Calculated properties

We ran r2SCAN+rVV10 on ordered SiTe0.875Se0.125 (R3m) and found that its magnetic moment is 0.0 μB/atom. When Ru2CaC2 (C2/m) is calculated with r²SCAN, the volume is 16 Å³/atom. Experiment gives CdAg2SiS4 (Pmn21) a band gap of 2.56 eV (powder, diffuse reflectance). We ran HSE on CdAg2SiS4 (I-42m) and found that its theoretical least direct gap is 2.26 eV, its density is 4.47 g/cm³ and its energy above competing phases is 14 meV/atom. We ran r2SCAN+rVV10 on ordered Ta0.5Nb0.5S2 (Pm) and found that its volume is 20 Å³/atom. We ran r²SCAN on NaYSe2O6 (R3) and found that its electronic permittivity by r2SCAN is 3.34. When GaLaTeO6 (P312) is calculated with HSE, the theoretical band gap is 5.2 eV. When a (11-21) slab of SnH6S2Cl6 (P321) is calculated with r2SCAN+rVV10 (remark: perhaps lowered by a distortion), the surface energy is 0.2 J/m2. We ran r2SCAN+U on VFeMg30O32 (P4/mmm) and found that its bulk modulus is 168 GPa. We ran r²SCAN on a (2 2 1) slab of GaPtNi2 (P4/mmm) and found that its work function is 4.7 eV. When InSiS3 (P1) is calculated with r2SCAN+rVV10, the shear modulus is 16 GPa and the Young's modulus is 40 GPa. We ran r2SCAN, at 300 K with vibrations on Ni3Co2Th (Cmmm) and found that its volume at 300 K with vibrations by r2SCAN is 14.11 Å³ per atom. We ran HSE on ordered Mg0.5Cd0.5Se (P-4m2) and found that its theoretical least direct gap is 2.44 eV, its theoretical band gap with spin-orbit coupling is 2.31 eV, its density is 4.43 g/cm³ and its energy above competing phases is 5 meV/atom. When a (1 0 1) slab of InZn2NaTe4 (I-42m) is calculated with r2SCAN+rVV10, the surface energy is 0.4 J/m2. We ran r2SCAN+rVV10 on a (1 0 1) slab of stannite ZnCu2SiTe4 (I-42m) and found that its surface energy is 0.6 J/m2. When CaHfN2 (R-3m) is calculated with Boltzmann equation in r2SCAN, the share of the lattice thermal conductivity that is tunnelling between modes at 300 K by the Boltzmann equation in r2SCAN is 1.44 %, the ratio of the best direction's lattice thermal conductivity to the worst's at 300 K by the Boltzmann equation in r2SCAN is 1.64, the lattice thermal conductivity in its worst direction at 300 K by the Boltzmann equation in r2SCAN is 10.29 W/(m K), the mean width of the phonons, as a share of their frequency, in r2SCAN at 300 K is 2.2 % and the mean lattice thermal conductivity at 300 K by the Boltzmann equation in r2SCAN is 14.65 W/(m K). We ran AMSET without the carriers' screening of phonons (r2SCAN's bands fitted to HSE06's, with spin-orbit coupling) on CdCu2SiSe4 (I-42m) (temperature: 300, bands: hse06, carriers: holes, doping: 19) and found that its mobility of holes at 300 K by AMSET is 51 cm²/(V s), its mobility of holes at 300 K by AMSET along the second-best axis is 48 cm²/(V s), its share of polar phonons in the pure crystal's scattering of holes at 300 K is 97 %, its rate at which polar phonons scatter holes in the pure crystal at 300 K is 46.6 per ps, its mobility with 10¹⁹ holes per cm³ at 300 K by AMSET is 35 cm²/(V s) and its conductivity with 10¹⁹ holes per cm³ at 300 K by AMSET is 55 S/cm. When AlHgSbTe (R3m) is calculated with Boltzmann equation in r2SCAN+rVV10, the share of the lattice thermal conductivity that is tunnelling between modes at 300 K by the Boltzmann equation in r2SCAN is 4.00 %, the ratio of the best direction's lattice thermal conductivity to the worst's at 300 K by the Boltzmann equation in r2SCAN is 1.98, the lattice thermal conductivity in its worst direction at 300 K by the Boltzmann equation in r2SCAN is 1.00 W/(m K), the mean width of the phonons, as a share of their frequency, at 300 K by the Boltzmann equation in r2SCAN is 5.30 % and the mean lattice thermal conductivity at 300 K by the Boltzmann equation in r2SCAN is 1.66 W/(m K). In the lab, ZnAl2O4 (Fd-3m) shows a volume of 9.44 Å³/atom (diffraction). We ran r²SCAN on gahnite (zinc aluminate) and found that its volume is 9 Å³/atom. We ran r2SCAN+DMFT at 600 K with no U on the anions on nickel(II) selenate (Cmcm) and found that its photon energy at which an insulator's absorption reaches 5 per μm by DMFT is 4.0 eV, its solar absorptance of a 200 nm film by DMFT is 0.8 %, its absorption coefficient at 633 nm by DMFT is 0.0 per μm, its reflectance at 633 nm by DMFT is 10 % and its gap of the paramagnet in DMFT's optics is 2.8 eV. We ran perturbation theory (r2SCAN) on AlSr2BaO4F (I4/mcm) and found that its electronic permittivity, as AMSET was given it is 3.3. When In2Si2O7 (C2/m) is calculated with r²SCAN, the lattice thermal conductivity in its best direction at 300 K by the Boltzmann equation in r2SCAN is 10.84 W/(m K). When Na5Mn3Sb2O10 (P1) is calculated with r2SCAN+U, the volume is 12 Å³/atom. When Tl2CeCu2Se4 (C2/m) is calculated with HSE06, with r2SCAN's spin-orbit correction, the theoretical band gap in the photodiode is 1.13 eV. When a (1 0 1) slab of K2NiF4-type AlNdCaO4 (I4mm) is calculated with r2SCAN+U, the surface energy is 1.6 J/m2. When BaHg2Bi (Pnma) (start: r²SCAN) is calculated with G₀W₀@r2SCAN, the quasiparticle weight Z at the Fermi level by G0W0 from r2SCAN is 0.71, the narrowing of the bands at the Fermi level by G0W0 from r2SCAN is 0.00 % and the occupied bandwidth by G0W0 from r2SCAN is 5.94 eV. In the lab, Ag2SO4 (Fddd) shows a band gap of 3.86 eV (orthorhombic, powder, 300 K, UV-vis-NIR diffuse reflectance). When orthorhombic Ag2SO4 (Fddd) is calculated with HSE, the theoretical band gap is 3.0 eV. When BaWN3 (P21/c) is calculated with r²SCAN, the density-of-states mass of the electrons is 3.34 mₑ, the density-of-states mass of the holes is 3.75 mₑ, the electrons' least distance to the next band, among the states near their edge is 0.00 eV, the electron mass in the lightest direction is 0.46 mₑ, the electron mass in the heaviest direction is 3.13 mₑ and the distance from the electrons' edge to the other spin's is 0.00 eV. We ran Boltzmann equation in r2SCAN+rVV10, with Bi's mass set to 121.8 on Ga2BiS4 (P4/nnc) (temperature: 300, grain: 20, mass of: Bi, mass: 121.8) and found that its share of the lattice thermal conductivity that is tunnelling between modes at 300 K by the Boltzmann equation in r2SCAN, with one element's mass changed is 4.28 %, its share of the heat-carrying phonons' scattering that is by four-phonon collisions at 300 K by the Boltzmann equation in r2SCAN, with one element's mass changed is 7.3 %, its free path beyond which half of the heat is carried at 300 K by the Boltzmann equation in r2SCAN, with one element's mass changed is 56.3 nm, its lattice thermal conductivity along a at 300 K by the Boltzmann equation in r2SCAN, with one element's mass changed is 3.86 W/(m K), its lattice thermal conductivity along b at 300 K by the Boltzmann equation in r2SCAN, with one element's mass changed is 3.86 W/(m K) and its lattice thermal conductivity along c at 300 K by the Boltzmann equation in r2SCAN, with one element's mass changed is 7.34 W/(m K). When WVMg2O6 (P1) is calculated with r2SCAN+U+rVV10, with HSE06's ε∞, the highest vibration at Γ, with the longitudinal shift is 816 cm⁻¹ and the total width of the hyperbolic ranges is 417 cm⁻¹. We ran r²SCAN on Sc2In3 (P4/m) and found that its density is 6.39 g/cm³, its energy above competing phases is 19 meV/atom, its cohesive energy is 3.53 eV/atom and its states at Fermi level is 0.66 per eV per atom. When Hf2TaGe2 (P4/mbm) is calculated with r²SCAN, the bulk modulus is 165 GPa. When double perovskite ReBa2NaO6 is calculated with HSE, the theoretical band gap is 3.3 eV.